First-principles data

PBE+D3(BJ) predicts that SnReS4 in P-6m2 (+1.5% [1-100] uniaxial strain) has a density of states within about 0.2 eV of the Fermi level of 0.365 states/eV per atom, an energy relative to the unstrained cell of 0.927 meV/atom and a uniaxial stress, positive in tension of 1.386 GPa.
PBE gives Zr2SnO3 in P-6m2 (cell parameters taken from Zr2PbO3) (remark: doubtful: it relaxed to a cell whose proportions differ from the given one's by over 8%) a density of states within about 0.2 eV of the Fermi level of 0.631 states/eV per atom.
RPBE predicts that WAg in Cmmm has a density of states within about 0.2 eV of the Fermi level of 0.696 states/eV per atom and a mean Fermi velocity of 5.613 10⁵ m/s.
rSCAN gives Ta2WGe6 in C222 (-1.5% uniaxial strain along [100]) a density of states within about 0.2 eV of the Fermi level of 0.275 states/eV per atom.
PBE predicts that Pd4ZnPb in P-6m2 has a density of states within about 0.2 eV of the Fermi level of 0.396 states/eV per atom.
PBEsol predicts that Fe2Co3Ga in P4/mmm (+1.5% biaxial strain parallel to (100)) has a density of states within about 0.2 eV of the Fermi level of 0.518 states/eV per atom, a spin polarisation near the Fermi level of -30.83 %, a largest spin moment on one atom of 2.737 μB and a mean in-plane stress, positive in tension of 3.585 GPa.
rVV10 predicts that Pd2SnGe in Pmn21 (-1% [100] uniaxial strain) has a density of states within about 0.2 eV of the Fermi level of 0.284 states/eV per atom, an energy relative to the unstrained cell of 0.249 meV/atom and a uniaxial stress, positive in tension of -0.381 GPa.
PBE gives PdTe2 in P-3m1 (at 3 GPa) a density of states within about 0.2 eV of the Fermi level of 0.492 states/eV per atom, a mean Fermi velocity of 6.744 10⁵ m/s, a Drude plasma energy (mean over directions) of 5.860 eV, a Drude plasma energy (in the basal plane) of 6.036 eV, a Drude plasma energy (along c) of 5.492 eV and a resistivity times mean free path, ρλ (mean over directions) of 12.47 10⁻¹⁶ Ω m². As measured, PdTe2 (P-3m1) at ambient pressure has a plasma energy of 4.5 eV (in the basal plane, 10 K, infrared reflectivity).
LDA gives Ag2CuSn in Pmn21 (-0.8% biaxial strain parallel to (100)) a density of states within about 0.2 eV of the Fermi level of 0.259 states/eV per atom.
r²SCAN+rVV10 predicts that TaReS3Te in P3m1 has a density of states within about 0.2 eV of the Fermi level of 0.731 states/eV per atom.
PBE gives TaCuAl2 in I4/mmm (+3.38% [100]/[001] shear strain) a density of states within about 0.2 eV of the Fermi level of 1.115 states/eV per atom, a mean Fermi velocity of 2.715 10⁵ m/s, an energy relative to the unstrained cell of 3.762 meV/atom and a shear stress of 2.255 GPa.
PBE predicts that CdSnO2 in P4/nmm (cell parameters taken from ZnSnO2) has a density of states within about 0.2 eV of the Fermi level of 0.185 states/eV per atom.